[r²SCAN] Ta2TiCo9 [R3m, #160]: electronic density of states near the Fermi level (within about 0.4 eV) = 0.998 states/eV per atom
[r²SCAN] lanthanum stannate pyrochlore, under +0.75% shear between [001] and [110]: strain energy per atom = 0.208 meV atom⁻¹, shear stress component = 0.681 GPa
[r²SCAN] HgPbSe [P3m1]: hole eff. mass (directional harmonic avg.) = 0.636 m_e, arithmetic mean of the Voigt and Reuss shear moduli = 8.24 GPa, VRH Young's modulus = 21.83 GPa, C11 = 45.84 GPa, C12 = 20.15 GPa
[GGA-PBEsol] Pb2SiO4 [Pnma]: hole eff. mass (directional harmonic avg.) = 1.396 m_e
[MN15-L] C3H5NS2 [P-1, #2]: calculated minimum direct band gap = 3.464 eV
[MACE-MPA-0 (machine-learned potential)] Pd2AuCuSn4 [P-31m, #162]: arithmetic mean of the Voigt and Reuss shear moduli = 21.05 GPa, VRH Young's modulus = 58.10 GPa, highest Γ-point phonon frequency of the simulation cell = 201.9 1/cm, energy per atom referenced to the P-3m1 atomic arrangement = 4.957 meV atom⁻¹, Hill-averaged Poisson ratio = 0.380, longitudinal wave speed c_L in a polycrystal = 3.427 km/s
[HISS] NaBiTi2O6 [P4mm]: calculated minimum direct band gap = 5.196 eV, arithmetic mean of the Voigt and Reuss shear moduli = 38.58 GPa, VRH Young's modulus = 98.15 GPa, energy difference ΔE with respect to the C2/c phase = -41.10 meV atom⁻¹, Hill-averaged Poisson ratio = 0.272, longitudinal wave speed c_L in a polycrystal = 4.686 km/s [experimental value: NaBiTi2O6 (alloy, R3c): band gap = 3.26 eV (diffuse reflectance)]
[PBEsol+SOC] MgAg2Mn2O6 [R-3, #148]: net spin moment = 0.55 μB/atom